First-principles data

[PBEsol] InGa3P3As in Amm2: volume = 22.3 Å³ per atom
[HSE06] MgCdZnO3 in P-3m1, +1% biaxial strain in the (11-20) plane: calculated smallest direct gap = 2.479 eV
[PBEsol] ZrTiO4 in Pmn21: longest distance from O to its first shell of neighbours = 2.109 Å
[rev-vdW-DF2] trigonal Al3B3N4Sb2 in P3m1: volume = 15.3 Å³ per atom
[r2SCAN] zinc-blende cadmium(II) sulfide in F-43m: calculated smallest direct gap = 1.341 eV [measured: band gap 2.4 eV (sphalerite)]
[PET-OMAD-S (machine-learned potential)] cubic Co3NiSi8 in Pm-3m: volume = 12.6 Å³ per atom
[LAK] rhombohedral PbSi6C4Ge3 in R3m (remark: doubtful: it includes the strain energy of another functional's geometry): formation energy = 0.29 eV per atom
[SCAN] orthorhombic CsAlSeTe in Fmmm, uniaxial strain ε = -1.5% along [010]: calculated band gap = 2.48 eV
[PBE] orthorhombic LuNiIn2Al2 in Cmcm: largest spin moment on one atom = 0.000 μB
[PET-OMAD-S (machine-learned potential)] half-Heusler TiCoAs, strained +3% in shear between [001] and [110] (remark: without LO-TO splitting): highest zone-center phonon frequency = 287 cm⁻¹
[PET-OMat-S (machine-learned potential)] orthorhombic titanium monoboride in Pnma, ε_biax = +1% in the (001) plane: energy relative to the unstrained cell = 3.056 meV/atom, mean in-plane stress, positive in tension = 4.492 GPa
[PBEsol] rhombohedral lithium hexafluoroarsenate(V) in R-3: density = 3.400 g/cm³, mean distance to the nearest neighbour = 1.793 Å, lattice constant a = 5.021 Å, lattice constant c = 13.14 Å, mean distance from the As site to its 6 nearest neighbours = 1.759 Å [measured: a = 5.016, c = 13.028 Å (powder XRD)]
[optB88-vdW] tetragonal MnCoNi6 in P4/mmm, ε_biax = +1.6% in the (001) plane (remark: doubtful: it includes the strain energy of another functional's geometry): energy relative to the unstrained cell = -2.911 meV/atom
[PBEsol] purple plague (AuAl2): lowest optical phonon at the zone centre (negative if imaginary) = 230.3 cm⁻¹
[MACE-MPA-0+D3(BJ) (machine-learned potential)] monoclinic Y2GeSiO7 in Cm: lowest optical phonon at the zone centre (negative if imaginary) = 95.62 cm⁻¹
[LDA] Sr3PbTi2O9 in P-3m1: hole mass (harmonic mean over directions) = 1.108 m_e